{"formula": "Bi2NiRuTi2", "sg": "I-42d, No. 122", "case": "-0.8% biaxial strain in the (001) plane", "xc": "DFT (PBEsol)", "V/N [Å³ per atom]": 18.8}
{"formula": "Ag2Al6CoRu", "sg": "P3m1, No. 156", "case": "-3.6% biaxial strain in the (10-10) plane", "xc": "SevenNet-l3i5 (machine-learned potential)", "V/N [Å³ per atom]": 15.6}
{"formula": "AgCu5Ru2", "sg": "P3m1, No. 156", "xc": "DFT (PBEsol)", "V/N [Å³ per atom]": 12.7}
{"formula": "Ga3Rh4Sc", "sg": "R-3m, No. 166", "xc": "MACE-MPA-0 (machine-learned potential)", "V/N [Å³ per atom]": 14.6}
{"formula": "Mn3Te8V", "sg": "R-3m, No. 166", "xc": "rev-vdW-DF2", "V/N [Å³ per atom]": 25.8}
{"formula": "Hf4S5Se5Ti", "sg": "P3m1, No. 156", "case": "+2% biaxial strain in the (0001) plane", "xc": "PET-MAD-S 1.6+D3(BJ) (machine-learned potential)", "V/N [Å³ per atom]": 23.8}
{"formula": "AsKLiTl", "sg": "R3m, No. 160", "xc": "PBEsol+D3(BJ)", "V/N [Å³ per atom]": 26.0}
{"formula": "Al4CuIr3", "sg": "Pmmm, No. 47", "xc": "DFT (PBEsol)", "V/N [Å³ per atom]": 13.3}
{"formula": "NaBeAs", "sg": "P63/mmc", "case": "-2% biaxial strain in the (10-10) plane", "xc": "PET-OMAD-S (machine-learned potential)", "V/N [Å³ per atom]": 17.9, "observed": "unstrained NaBeAs (P63/mmc): volume = 18.85 Å³/atom (diffraction)"}
{"formula": "AgC2N3", "sg": "Pnma, No. 62", "case": "at 8 GPa", "xc": "r2SCAN meta-GGA", "V/N [Å³ per atom]": 11.5, "observed": "AgC2N3 (Pnma) at ambient pressure: volume = 14.53 Å³/atom (diffraction)"}
{"formula": "Zr4ZnCdS", "sg": "P-1", "xc": "r2SCAN meta-GGA", "V/N [Å³ per atom]": 20.5}
{"formula": "AgCrNi2", "sg": "F222, No. 22", "xc": "DFT (PBEsol)", "V/N [Å³ per atom]": 12.5}
{"formula": "AuCuLaSn2", "sg": "I-4m2, No. 119", "xc": "PET-OMAD-S (machine-learned potential)", "V/N [Å³ per atom]": 22.6}
{"formula": "AgBaGa2Mg", "sg": "F222, No. 22", "xc": "DFT (PBEsol)", "V/N [Å³ per atom]": 23.6}
{"formula": "CaMgNiGa2", "sg": "P4/mmm", "case": "at 6 GPa", "xc": "PET-MAD-S 1.6 (machine-learned potential)", "V/N [Å³ per atom]": 18.3}
{"formula": "Bi2Ca5O2", "sg": "P4/mmm, No. 123", "xc": "DFT (PBEsol)", "V/N [Å³ per atom]": 23.6}
{"formula": "In3SSe2", "sg": "P3m1, No. 156", "case": "at 6 GPa", "xc": "rev-vdW-DF2", "V/N [Å³ per atom]": 25.0}
{"formula": "HfS3", "sg": "Cmcm, No. 63", "case": "+2% biaxial strain in the (010) plane", "xc": "HSE06+D3", "V/N [Å³ per atom]": 21.6}
{"formula": "NiSeTe", "sg": "P213, No. 198", "case": "at 2.5 GPa", "xc": "DFT (PBEsol)", "V/N [Å³ per atom]": 18.2}
{"formula": "Cu2Se", "sg": "Cmcm, No. 63", "xc": "r2SCAN meta-GGA", "V/N [Å³ per atom]": 17.8, "observed": "Cu2Se (F-43m): volume = 16.60 Å³/atom (diffraction)"}
{"formula": "LiTaO3", "sg": "R-3c", "xc": "HSE06 hybrid DFT", "V/N [Å³ per atom]": 10.6, "observed": "LiTaO3 (R3c): volume = 10.57 Å³/atom (293 K, diffraction)"}
{"formula": "AgBr4CuZn", "sg": "P1, No. 1", "case": "P1 order with 50% unlike pairs", "xc": "PET-OMAD-S (machine-learned potential)", "V/N [Å³ per atom]": 26.3}
{"formula": "Cd2Be3O5", "sg": "I-4m2", "xc": "DFT (PBEsol)", "V/N [Å³ per atom]": 9.9}
{"formula": "BaO6SrZr2", "sg": "Amm2, No. 38", "xc": "rigid-ion Morse (force field)", "remark": "doubtful", "V/N [Å³ per atom]": 14.6}
{"formula": "As3Ir4MnNd2", "sg": "P-4m2, No. 115", "xc": "SevenNet-l3i5 (machine-learned potential)", "remark": "doubtful: it relaxed to a cell whose proportions differ from the given one's by over 8%", "V/N [Å³ per atom]": 18.5}
{"formula": "C6H11I3N2O", "sg": "P21/c, No. 14", "case": "at 2 GPa", "xc": "r2SCAN meta-GGA", "V/N [Å³ per atom]": 12.3, "observed": "C6H11I3N2O (P21/c) at ambient pressure: volume = 13.64 Å³/atom (150 K, diffraction)"}
{"formula": "InPSeZn", "sg": "R3m, No. 160", "xc": "DFT (PBEsol)", "V/N [Å³ per atom]": 24.0}
{"formula": "Ca4SSb2", "sg": "I-42d, No. 122", "xc": "SevenNet-0 (machine-learned potential)", "V/N [Å³ per atom]": 28.9}
{"formula": "In2O3", "sg": "Cmc21, No. 36", "case": "-1.5% biaxial strain in the (001) plane", "xc": "HSE06 hybrid DFT", "V/N [Å³ per atom]": 19.2, "observed": "unstrained In2O3 (R-3c): volume = 12.61 Å³/atom (diffraction)"}
{"formula": "HfPt4Sb4Ti2", "sg": "Aem2, No. 39", "xc": "r2SCAN meta-GGA", "V/N [Å³ per atom]": 21.8}
{"formula": "Ge3Nb5", "sg": "I4/mcm, No. 140", "case": "+1% biaxial strain in the (100) plane", "xc": "PET-MAD-S 1.6 (machine-learned potential)", "V/N [Å³ per atom]": 17.1}
{"formula": "CsNa2Sb", "sg": "R3m, No. 160", "xc": "SevenNet-0 (machine-learned potential)", "V/N [Å³ per atom]": 43.6}